formula  space group  case  theory  remark  result  experimental value
AuCu4In  #65  -  HSEsol  -  electronic DOS in a window of about ±0.2 eV centered on the Fermi energy 0.243 states/eV per atom  -
RbMgCuTe2  #119  -  DFT (PBEsol)  -  V/N 28.9 Å3/atom  -
GeSe2  #43  (100) biaxial strain, ε = +1.2%  DFT (r2SCAN)  -  cell parameter a 12.34 Å; b-axis length 24.16 Å; c-axis length 7.469 Å; mass density 4.127 g/cm3; avg. NN distance rNN 2.370 Å; min. Se–1NN distance 2.365 Å  unstrained GeSe2 (orthorhombic): density 4.345 g/cm³
Mg3VNi4  #166  uniaxially strained by -0.8% along [11-20]  SevenNet-l3i5 (machine-learned potential)  -  V/N 13.6 Å3/atom  -
SnMg2F6  #189  -  DFT (r2SCAN)  -  formation energy -3.20 eV per atom  -
Ag4Cd2SnGeS8  #6  4.5 GPa  r²SCAN0  -  theoretical E_gap 2.65 eV  -
HfCr3C2N2  #12  -  DFT (LDA)  -  electronic DOS in a window of about ±0.2 eV centered on the Fermi energy 0.441 states/eV per atom  -
Hf5S6Te4  #156  -  r²SCAN+D3(BJ)  -  formation energy -1.51 eV per atom  -
Ti2AlC MAX phase  P63/mmc  +4.5% biaxial strain in the (10-10) plane, other dimensions held  DFT (r2SCAN)  -  avg. NN distance rNN 2.336 Å; min. C–1NN distance 2.108 Å; longest C bond length in the first coordination shell 2.155 Å  -
RbCoGaF6  #149  -  DFT (PBEsol)  -  magnetic moment per atom 0.33 μ_B/atom  -
tetragonal Nb5Ge3  -  (100) biaxial strain, ε = +1%  DFT (r2SCAN)  -  V/N 17.0 Å3/atom  -
KHF2  #12  at the lattice parameters of TlHF2  N12  -  B0 9 GPa  unstrained KHF2 (I4/mcm): bulk modulus 25.1 GPa (powder)
BeCdPb2As4  #82  uniaxially strained by -2.4% along [110]  DFT (PBEsol)  -  electronic DOS in a window of about ±0.2 eV centered on the Fermi energy 0.086 states/eV per atom; E_strained − E_unstrained 3.380 meV per atom; σ (uniaxial, tension positive) -1.719 GPa  -
MgHg2Zn3Te6  #25  2 GPa  DSH+SOC  -  theoretical minimum direct energy gap 1.556 eV  -
Co6NiTa2Ti2  #156  -  hybrid DFT (HSE06)  -  electronic DOS in a window of about ±0.4 eV centered on the Fermi energy 0.524 states/eV per atom  -
zinc-blende HgSe  #216  -  DFT (LDA)  -  formation energy -0.18 eV per atom  formation enthalpy -43.3 kJ/mol
CuNbO3  #148  -  r²SCAN0  -  theoretical E_gap 3.22 eV  CuNbO3 (C2/m): band gap 2.0 eV (approximate value)
C18H24N2O4  #2  1 GPa  HSE06+D3  doubtful: two programs disagree under rVV10  volumetric change -6.511 %  -
Gd4BiSbO4  #123  -  hybrid DFT (HSE06)  -  magnetic moment per atom 2.80 μ_B/atom  -
TiPdCuIn  #216  -  vdW-DF-cx  -  electronic DOS in a window of about ±0.2 eV centered on the Fermi energy 0.506 states/eV per atom; average Fermi velocity 3.385 10⁵ m/s  -
YZnAl  #44  -  PET-MAD-S 1.6 (machine-learned potential)  -  formation energy -0.54 eV per atom  -
TiFeCoIn  #216  -  DFT (r2SCAN)  -  wavenumber of the lowest-lying optical phonon at the Brillouin zone centre (negative if imaginary) 232.0 cm-1  -
Cs2NaP  #194  -  vdW-DF3-opt2  -  C13 10.10 GPa; C33 9.39 GPa; C44 11.19 GPa; νH 0.254; longitudinal wave speed cL in a polycrystal 2.448 km s⁻¹; transverse acoustic velocity vT in polycrystalline form 1.407 km s⁻¹  -
C6Al2Cl10N2S4  #2  uniaxially strained by +2% along [001]  rVV10  -  E_strained − E_unstrained 0.208 meV per atom; σ (uniaxial, tension positive) 0.158 GPa  -